Simulation summary

crystal  symmetry  system  theory  remark  volume per atom [Å³/atom]  lab value
TaV2Ge2  P4/mbm  +1% uniaxial strain along [100]  DFT-PBEsol  -  14.5  -
V5Mo3  P4/mmm  -  CHGNet 0.3.0 (machine-learned potential)  -  14.2  -
C12H12S4  P21/c  -  DFT (LDA)  -  9.1  volume 10.66 Å³/atom (296 K, diffraction)
Cu4SnPbS4Se2  Cm  -  DFT-PBEsol  -  21.0  -
C18H10Cl2O2Te2  P-1  -  rVV10  -  12.0  -
CdZn2HgSe3Te  Cm  Cm-type order, 67% pairs of dissimilar atoms  PET-OMat-S (machine-learned potential)  -  28.3  -
Li2CdSiTe4  I-42m  -  PET-MAD-S 1.6 (machine-learned potential)  -  30.4  -
fcc neptunium dihydride  -  +0.8% (001) biaxial strain  rVV10  not the ground state  12.4  -
Mo2Co  I4/mcm  -  HSE12+SOC  -  13.6  -
HfSeTe  Immm  under 4.5 GPa pressure  HSE06+D3(BJ)  -  29.7  -
Pt2Al  Pmma  -1% (100) biaxial strain  DFT-PBEsol  -  14.3  -
InAl3P3As  Pmm2  -  rev-vdW-DF2  -  22.7  -
In2Ga2Te3S  Cmmm  -  DFT-PBEsol  -  27.1  -
InAl2P2Bi  Imm2  -  DFT-HSE06  -  25.5  -
CaInZnSi2  I-4m2  -  DFT-HSE06  -  21.2  -
Hf2Ni4ZnAl  P-3m1  -  DFT (LDA)  -  13.4  -